First-principles data

hybrid DFT (HSE06) predicts that Al4 As1 Ga1 P4 (R3m) (sheared by +1.2% between the [0001] and [11$\bar{2}$0] axes) (remark: doubtful) has a m$_e$* of 0.32 m0. DFT (r2SCAN) predicts that ZnAl$_2$O$_4$ spinel (+1% strain applied along the [110] axis) has a m$_e$* of 0.37 m0. WC gives Au2 Ge1 S2 Se2 Sr1 (P1) (remark: doubtful: it includes the strain energy of another functional's geometry) an energy relative to the C2 ordering of 9.865 meV per atom. Measurements on ZnSnAs2 (I-42d) find a volume of 25.04 Å³/atom (diffraction). N12 gives chalcopyrite ZnSnAs$_2$ a V/N of 25 Å^3/atom. BEEF-vdW predicts that Ac2 Li1 Os1 Se6 (Fm$\bar{3}$m) has an electronic density of states near the Fermi level (within about 0.2 eV) of 0.995 states/eV per atom. PET-OMat-S (machine-learned potential) predicts that NiAs-type PtSn (P63/mmc) has an elastic constant C$_{44}$ of 51.29 GPa, a Poisson's ratio ν$_H$ in the Hill approximation of 0.355, a longitudinal sound speed in the polycrystalline material of 3.716 km s⁻¹, a transverse elastic wave velocity in the polycrystal of 1.763 km s⁻¹ and a Debye temperature (elastic) of 214.7 K. DFT (r2SCAN) predicts that Fe8 Mg1 V3 (R3m) (remark: doubtful) has a density of 6.680 g/cc, a mean nearest-neighbor separation of 2.514 Å, a lattice constant a of 4.781 Å, a cell parameter along the c axis of 23.50 Å and a mean bond length between the V site and its 16 nearest neighbours of 2.834 Å. PBEsol+D3(BJ) predicts that Cd3 Hg1 S2 Te2 (Pm) has a calculated band gap E$_g$ of 0.0 eV. In experiments on Co0.4Ni0.6 (alloy, Fm-3m), the density is 9 g/cm³ (film, electrodeposited). DFT (PBEsol) gives Co2 Ni3 (I4/mmm) a density of 9.421 g/cc, a lattice constant a of 2.431 Å and a mean bond length between the Co site and its 12 nearest neighbours of 2.443 Å. HSE06+D3 gives Al1 S2 (P$\bar{1}$) a calculated band gap E$_g$ of 2.5 eV. DFT (r2SCAN) gives InGaMgS4 (R3m) a m$_e$* of 0.22 m0. r2SCAN+rVV10 gives Hf1 S6 Sn1 Zr1 (P3m1) a heat of formation of -1.4 eV per atom.